Calculated properties

BEEF-vdW gives TiCoPdGa (I-4m2) a density of states within about 0.4 eV of the Fermi level of 0.643 states/eV per atom.
DFT-r2SCAN predicts that the (110) surface of Fe3Pd5 (P4/mmm) (3.8 Å film) (remark: doubtful: it includes the strain energy of another functional's geometry) has a surface energy of 1.84 J/m².
DFT-HSE06 gives a (100) slab of BaAu3Ge (thickness: approx. 12 Å, indexing: ordered cell, substitution: Cu for outermost Au) a calculated band gap of 0.00 eV.
DFT-PBEsol gives the neutral point defect Ga_Au in TiAu2Ga (P4/mmm) (32-site supercell) a density of states within about 0.4 eV of the Fermi level of 0.691 states/eV per atom, a spin polarisation near the Fermi level of -0.77 %, a net spin moment of the cell of 5.242 μB and a largest spin moment on one atom of 0.588 μB.
rev-vdW-DF2 gives a (110) slab of WSnS3Se (Imm2) (t_film = 15.3 Å) a calculated band gap of 0.00 eV.
PET-MAD-S 1.6 (machine-learned potential) predicts that HfZrSe3 (R-3) has an energy of mixing from Hf2Se3 and Zr2Se3 in the R-3 structure of 0.276 meV/atom.
PBEsol0 predicts that Sr4Nb3SbO14 (Cm) (remark: doubtful: it includes the strain energy of another functional's geometry) has an energy of mixing from Sr2Nb2O7 and Sr2Sb2O7 in the Cmc21 structure of -5.481 meV/atom.
DFT-r2SCAN gives Co3NiS8 (C2/m) (remark: doubtful: it includes the strain energy of another functional's geometry) a formation energy of -0.38 eV per atom.
DFT-PBEsol gives a (100) slab of Ca2Cu2Ga (thickness t ≈ 8 Å) a work function of 3.19 eV.
DFT-HSE06 predicts that the neutral point defect V_Ba (site 2 of 2) in Ba3HfTi2O9 (P-3m1) (30-site supercell) (remark: doubtful: the moment doesn't fit the electron count, so bands are partly filled on this k-mesh) has a calculated widest gap near the Fermi level of 3.159 eV, a calculated gap between filled and empty levels of 0.000 eV, a net spin moment of the cell of 1 μB and a largest spin moment on one atom of 0.265 μB.
DFT-PBEsol gives the neutral point defect Co_Ti (site 1 of 3) in Ti5Co6Ni (C2/m) (24-site supercell) a density of states within about 0.4 eV of the Fermi level of 0.902 states/eV per atom, a spin polarisation near the Fermi level of -13.12 %, a net spin moment of the cell of 1.522 μB and a largest spin moment on one atom of 0.915 μB.
MEAM (force field) predicts that MnFe3Ni (R3m) has a lowest optical phonon at the zone centre (negative if imaginary) of 63.17 cm⁻¹.
DFT-r2SCAN predicts that a (001) slab of Mn2VS4 (C2/m) (t_film = 10.4 Å) has a density of states within about 0.2 eV of the Fermi level of 0.469 states/eV per atom, a spin polarisation near the Fermi level of 99.80 % and a largest spin moment on one atom of 4.167 μB.
r²SCANh predicts that the point defect Sr_Ti in titanium disulfide (TiS2) (I4_1/amd) (sublattice concentration 1/8) has a calculated widest gap near the Fermi level of 0.410 eV, a calculated gap between filled and empty levels of 0.000 eV and a largest spin moment on one atom of 0.000 μB. Experimentally, TiS2 (P-3m1) has a band gap of 0.3 eV (give or take 0.1, an indirect gap, at an unstated temperature, by angle-resolved photoemission, on a nearly stoichiometric sample).
DFT-PBEsol predicts that UFeSi (Pnma) has a calculated band gap of 0.00 eV.
DFT-r2SCAN predicts that the point defect Nb_V in VPd2Cu (Fmmm) (sublattice concentration 1/8) has a lattice constant a of 5.446 Å, a lattice constant b of 5.451 Å, a lattice constant c of 7.492 Å, a mean distance from the doped site to its 12 nearest neighbours of 2.714 Å and a change in volume per atom of 0.911 %.